Computed values

MnTe₂ (manganese ditelluride) (Cmce), biaxially strained by +1.6% in the (001) plane
functional: v2-sregTM
mean density of states in a window of roughly ±0.2 eV centred on E_F: 0.470 states/eV per atom
spin polarization near the Fermi level: 44.02 %
largest atomic spin magnetic moment: 3.229 Bohr magnetons
experiment: unstrained MnTe2 (Pa-3): ordered moment 4.28 μB (for Mn, at 4 K)

C₂Cl₁₆Si₆ (P1̄)
functional: r2SCAN+D3(BJ)
V/N: 24.4 Å³/atom

C₄O₆ (P2₁/c)
functional: rVV10
V/N: 11.1 Å³/atom

NaLaHf₂O₆ (P4/mmm)
functional: GGA-PBEsol
E_form: -3.25 eV/atom

C4H12Br6O4Ta2 (P-1)
functional: HSE12+SOC
remark: doubtful
hole effective mass (harmonic mean over directions): 5.959 m0

Cd3SeTe2 (I4/mmm)
functional: GGA-PBEsol
E_form: -0.31 eV/atom

ordered MnCo₂Si₀.₅Ge₀.₅ (P4/mmm)
functional: PET-OMat-S (machine-learned potential)
E_form: -0.36 eV/atom

GeH₃BCl₅NSi (P2₁/m)
functional: rVV10
E_form: -0.79 eV/atom

Mg₂CoZn₃ (R3̄m)
functional: SCAN+rVV10
remark: doubtful: it includes the strain energy of another functional's geometry
E_form: -0.17 eV/atom

ordered MoSSe₀.₅Te₀.₅, two-dimensional (2D) nanosheet
functional: r2SCAN+rVV10
m_e*: 0.54 m0

Ca₂LuPd₇P₃ (I4̄m2)
functional: r²SCAN
E_form: -1.00 eV/atom

InCuTiCl₆ (P312), biaxially strained by -1.5% in the (0001) plane
functional: BEEF-vdW
calculated lowest direct band-gap energy E_dir: 0.516 eV

HfVNi₄Si₄ (Cmmm)
functional: MACE-MPA-0 (machine-learned potential)
G_VRH: 73.03 GPa
VRH-averaged elastic modulus E: 189.3 GPa
Voigt-Reuss-Hill Poisson ratio ν_VRH: 0.296
longitudinal wave speed c_L in a polycrystal: 5.874 km s⁻¹
v_t (polycrystal): 3.161 km s⁻¹
Debye temperature derived from elastic moduli: 445.7 K

V3MoC4 (Imma)
functional: N12
calculated E_g: 0.00 eV

Y₃Sc₂Ga₂N₇ (I4/mmm)
functional: r²SCAN
volumetric mass density: 5.606 g/cm^3
average nearest-neighbor distance ⟨d_NN⟩: 2.174 Å
lattice constant a: 3.322 Å
lattice constant c: 31.89 Å
⟨d⟩ from the Ga site to its 6 NNs: 2.288 Å

GaCoF₆ (R3̄)
functional: rMS-RPBEl
remark: doubtful: the average over energy may be far from the value at the Fermi level itself, and can even change the other way
mean density of states in a window of roughly ±0.2 eV centred on E_F: 0.636 states/eV per atom

Sr₄SbAsBr₂ (P2₁/m)
functional: HSE
E_form: -1.70 eV/atom

LiMnPO (Pmma)
functional: r2SCAN-L
net magnetic moment μ: 0.00 μ_B/atom

Pb₄SnSe₂Te₃ (Imm2), biaxially strained by +4.5% in the (010) plane
functional: WC
m_e*: 0.16 m0

BaCaMnO₄ (I4mm), uniaxial [001] strain of +1%
functional: GGA-PBEsol
largest atomic spin magnetic moment: 2.361 Bohr magnetons
elastic strain energy: 0.379 meV/atom
uniaxial tensile stress (negative in compression): 0.905 GPa

Zr₃W₃C₅ (Cm)
functional: vdW-DF-cx
calculated E_g: 0.00 eV

FeRh₃Al₂ (P4/mmm), biaxially strained by -1.6% in the (001) plane
functional: GGA-PBEsol
V/N: 12.9 Å³/atom

V₄Mo₃Co (P4/mmm)
functional: LDA
mean density of states in a window of roughly ±0.2 eV centred on E_F: 0.964 states/eV per atom
largest atomic spin magnetic moment: 0.000 Bohr magnetons

Ta₂CrS₆ (P3̄1m)
functional: MS0
net magnetic moment μ: 0.22 μ_B/atom